DFT results

compound & symmetry & case & theory & remark & result & measured \\
\hline
K$_2$Li$_4$LuScSb$_4$ & No. 12 & - & PBEsol & - & theoretical smallest direct gap 0.377 eV & - \\
MgTiO3 & Cmcm & - & rigid-ion Morse (force field) & without LO-TO splitting & highest zone-center phonon frequency 789 cm-1 & MgTiO3 (R-3): highest zone-centre phonon = 714 cm⁻¹ (powder, 293 K, Raman spectroscopy) \\
C2H5Cl & P21/c & - & r²SCAN+D4 & - & volume 10.3 Å³/atom & volume = 11.05 Å³/atom (120 K, diffraction) \\
GeTe$_3$ & No. 11 & - & SOGGA & - & theoretical band gap 0.00 eV & - \\
CN6O & Pnma & - & HSE06+D3(BJ) & - & onset of strong absorption (10 per μm) 4.962 eV; reflectance at 589 nm 9.351 %; refractive index at 589 nm 1.881; extinction coefficient at 589 nm 0.000; refractive index at 193 nm 0.892; extinction coefficient at 193 nm 0.433 & - \\
Al5B2P2As5 & R3m & +1% biaxial strain in the (0001) plane & SCAN & - & hole mass (harmonic mean over directions) 0.308 m_e & - \\
In2Fe2SbTe3 & Imm2 & - & PET-OMat-S (machine-learned potential) & - & volume 25.8 Å³/atom & - \\
CaPb$_2$O$_5$ & No. 2 & - & SevenNet-0 (machine-learned potential) & - & shear modulus (Hill average) 33.24 GPa; Young's modulus (Hill average) 89.14 GPa; Poisson's ratio (Hill average) 0.341; longitudinal speed of sound in a polycrystal 4.361 km/s; transverse speed of sound in a polycrystal 2.143 km/s; elastic Debye temperature 288.4 K & - \\